Simulation summary

Compound & Space group & Theory & Remark & Magnetic moment per atom [Bohr magnetons per atom] & measured \\
\hline
tetragonal RbOH·2H$_{2}$O & P4mm & r2SCAN & - & 0.00 & - \\
KNd$_{2}$NbO$_{6}$ & C2/m & HSE06 & 4f moments left out & 0.00 & - \\
monoclinic ZrMgK$_{2}$S$_{4}$ & P2/m & PBE & - & 0.00 & - \\
orthorhombic HgBaSe$_{2}$ & Pmc2$_{1}$ & r2SCAN & - & 0.00 & - \\
tetragonal Ti$_{2}$Sb & I4/mmm & r2SCAN & - & 0.00 & - \\
tetragonal Mn$_{2}$RbAsTe & I4mm & r2SCAN & - & 0.00 & - \\
TiFe2BeP & P4/nmm & r2SCAN+rVV10 & the magnetic order is undecided & 0.00 & - \\
BaCaPb & Pnma & PBE & - & 0.00 & - \\
hexagonal Ba$_{3}$Ta$_{3}$O$_{12}$B$_{2}$ & P-62m & r2SCAN & - & 0.00 & - \\
monoclinic MnNiLi$_{2}$O$_{4}$ & P2 & r2SCAN+U & - & 0.38 & - \\
orthorhombic AuPtLa & Ima2 & r2SCAN+rVV10 & - & 0.00 & - \\
MnPtAs & P4/nmm & r2SCAN & - & 1.36 & - \\
hexagonal Yb$_{5}$Si$_{3}$C & P6$_{3}$/mcm & r2SCAN & the magnetic order is undecided & 0.00 & - \\
monoclinic Rb$_{2}$VO$_{6}$As & P2$_{1}$ & r2SCAN & - & 0.00 & - \\
monoclinic As$_{2}$SeS$_{2}$ & C2 & rev-vdW-DF2 & - & 0.00 & - \\
monoclinic BiCsSe$_{2}$ & P2$_{1}$/c & r2SCAN+rVV10 & - & 0.00 & - \\
triclinic Nb$_{3}$Ba$_{2}$RbO$_{10}$ & P1 & HSE06 & - & 0.00 & - \\
CaNiBi & Pnma & r2SCAN & - & 0.00 & - \\
trigonal MnNaSe$_{2}$ & P3m1 & r2SCAN & - & 1.00 & - \\
tetragonal Al$_{4}$IrEuSi$_{2}$ & P4/mmm & PBE & - & 0.00 & saturation moment per atom 0.875 μB (tetragonal ordered KCu4S3-type, single crystal, 2 K, isothermal magnetization) \\
Fe2RuIrAl & I4mm & r2SCAN & - & 0.00 & - \\
cubic Ca$_{3}$SrS$_{4}$ & Pm-3m & r2SCAN+rVV10 & - & 0.00 & - \\
Li5BO4 & Pbca & r2SCAN+rVV10 & - & 0.00 & - \\
tetragonal RuBaSi & P4/nmm & r2SCAN+rVV10 & - & 0.05 & - \\
monoclinic PaP$_{2}$ & C2/m & r2SCAN & - & 0.00 & - \\
orthorhombic BiIn$_{5}$Np$_{2}$ & Pbam & r2SCAN & - & 0.00 & - \\
orthorhombic OsCrCeO$_{6}$ & Pna2$_{1}$ & r2SCAN+U & - & 0.00 & - \\
CaGd2TlN & P4/mmm & r2SCAN & - & 0.00 & - \\
Sr2Pd2In & C2/c & r2SCAN & - & 0.00 & - \\
tetragonal U$_{3}$AsN$_{4}$ & P4/mmm & r2SCAN & - & 0.38 & - \\
orthorhombic RuLaC$_{2}$ & Cmcm & r2SCAN & - & 0.00 & - \\
monoclinic CaH$_{3}$N & P2$_{1}$/c & r2SCAN & - & 0.00 & - \\